Simulation summary

[LDA] barium strontium titanium oxide (BaSr2Ti3O9) (P4/mmm), uniaxial strain ε = +3% along [110]: me* = 0.53 m_0
[r²SCAN] K2AgCoF6 (Fm-3m), +1% biaxial strain in the (001) plane (remark: doubtful: the cells may differ in a second way, such as a distortion that only some of them made, so their differences needn't come from the stated change): total magnetic moment per atom = 0.4 Bohr magnetons per atom
[r²SCAN+rVV10] CaZnGeSb2 (P-6m2), at the lattice parameters of CaZnGeAs2: mean NN distance = 2.650 Å, avg. NN distance at the Sb site (3 neighbors) = 2.586 Å
[HSE] NaBiTi2O6 (P4mm): calculated direct band gap = 4.086 eV [measured: Bi0.5Na0.5TiO3 (rhombohedral perovskite, R3c): band gap 3.3 eV]
[r²SCAN] AgCoO2 (R-3m): atomic volume = 10 Å³ per atom
[GGA-PBEsol] Mn2IrCo intermetallic (C2/m), under 2.5 GPa (remark: not the ground state): longest Ir–X distance (X = first-shell neighbor) = 2.553 Å, ΔV/V = -0.841 %
[HSE06@PBE] sodium bismuth zirconium oxide (NaBiZr2O6) (R3): calculated direct band gap = 4.520 eV
[PET-OMat-S (machine-learned potential)] CaMg2Bi2 (P-3m1), +1% uniaxial strain along [1-100]: strain energy Es = 0.482 meV atom⁻¹, σ (uniaxial, tension positive) = 0.507 GPa
[PET-OMat-S+D3(BJ) (machine-learned potential)] W2SSe3 (P-6m2), P-6m2-type order, 15% pairs of dissimilar atoms: atomic volume = 19 Å³ per atom
[LDA] Mo2SSe3 (P3m1), under biaxial strain of +1.5% in the (0001) plane: atomic volume = 19 Å³ per atom
[r²SCAN] rock-salt RbH, under biaxial strain of +1.5% in the (001) plane: calculated direct band gap = 3.311 eV [measured: unstrained RbH (Fm-3m): optical gap 4.91 eV (at an unstated temperature, by optical transmission)]
[GGA-PBE] bcc Ta: K0 = 196 GPa [measured: bulk modulus 191 GPa (bcc)]
[GGA-PBEsol] MnFePtNi9 intermetallic (P4mm): density of states within about 0.4 eV of the Fermi energy = 1.143 states/eV per atom, DOS spin polarization near EF = -41.62 %, largest local spin magnetic moment μ_spin = 3.243 Bohr magnetons
[GFN1-xTB (tight binding)] Ge7Si3 (R3m), under biaxial strain of -0.5% in the (11-20) plane: strain energy Es = 0.527 meV atom⁻¹, avg. in-plane stress (+ = tension) = -0.709 GPa
[GGA-PBE] Ag6NAs (P-6m2): density of states within about 0.2 eV of the Fermi energy = 0.379 states/eV per atom
[HSE06@PBE] strontium aluminum hafnium oxide (SrAl2HfO6) (P-3m1): calculated E_gap = 4.5 eV
[r²SCAN] Nd2O3 (P-3m1): largest local spin magnetic moment μ_spin = 2.680 Bohr magnetons [measured: ordered moment 1.87 μB (trigonal A-type, ceramic, for Nd, 0.28 K, neutron powder diffraction)]
[SevenNet-0 (machine-learned potential)] Li2AgF6 (P-421m): ΔE relative to the P42/mnm configuration = 101.0 meV atom⁻¹
[GGA-PBE] HgZnSeTe (R3m), +1% uniaxial strain along [11-20]: lowest Γ-point phonon frequency excluding acoustic modes (imaginary reported as negative) = 29.59 cm-1
[GGA-PBE] ZnGeN2 (P3m1) (remark: doubtful: it includes the strain energy of another functional's geometry): formation enthalpy = 0.0 eV atom⁻¹
[LDA] gallium scandium oxide (GaScO3) (C2/m): hole effective mass (harmonic mean over directions) = 1.926 m_0
[MACE-MPA-0 (machine-learned potential)] TiSiO4 (F-43m), on the lattice of GeSiO4: VRH shear modulus G = 13.20 GPa, polycrystalline Young's modulus (Hill) = 38.47 GPa, second-order elastic constant C11 = 158.1 GPa, second-order elastic constant C12 = 144.3 GPa, second-order elastic constant C44 = 20.34 GPa, VRH Poisson's ratio = 0.457
[HSE] BiInBr6, sheet, +2.4% biaxial strain in its plane: IP = 7.8 eV
[GW (G₀W₀@PBE)] A-type La2O3: calculated E_gap = 5.2 eV [measured: band gap 6.0 eV (approximate)]
[GGA-PBEsol] manganese aluminum carbide (Mn3AlC) (Pm-3m): atomic volume = 11 Å³ per atom
[r²SCAN] Zn2SbTaAs4 (Pmm2): cell length a = 4.102 Å, b-axis length = 8.560 Å, c-axis length = 5.754 Å, volumetric mass density = 6.026 g/cm3, mean NN distance = 2.490 Å
[SevenNet-l3i5 (machine-learned potential)] strontium titanium lead oxide (Sr2TiPbO6) (P4/mmm): VRH shear modulus G = 73.83 GPa, polycrystalline Young's modulus (Hill) = 187.2 GPa, second-order elastic constant C11 = 238.5 GPa, second-order elastic constant C12 = 101.0 GPa, second-order elastic constant C13 = 72.79 GPa, second-order elastic constant C33 = 239.2 GPa
[LDA] Nb3TiC3Si (P3m1) (remark: doubtful: it includes the strain energy of another functional's geometry): formation enthalpy = -0.7 eV atom⁻¹
[r²SCAN+rVV10] vanadium molybdenum selenide (VMoSe4) (P-6m2): total magnetic moment per atom = 0.2 Bohr magnetons per atom
[rev-vdW-DF2] tantalum tungsten telluride (TaWTe4) (P-6m2), under biaxial strain of -2% in the (0001) plane: cell length a = 3.532 Å, c-axis length = 14.11 Å, volumetric mass density = 9.532 g/cm3, mean NN distance = 2.759 Å, shortest W–neighbor distance in the first coordination shell = 2.737 Å, longest W–X distance (X = first-shell neighbor) = 2.737 Å
[GGA-PBEsol] Li3Ag intermetallic (I4/mmm): density of states within about 0.2 eV of the Fermi energy = 0.364 states/eV per atom, VRH shear modulus G = 11.38 GPa, polycrystalline Young's modulus (Hill) = 30.14 GPa, second-order elastic constant C11 = 38.46 GPa, second-order elastic constant C12 = 20.07 GPa, second-order elastic constant C13 = 26.83 GPa
[GW (G₀W₀@PBE)] B1 KF: calculated E_gap = 9.8 eV [measured: band gap 10.72 eV (NaCl structure)]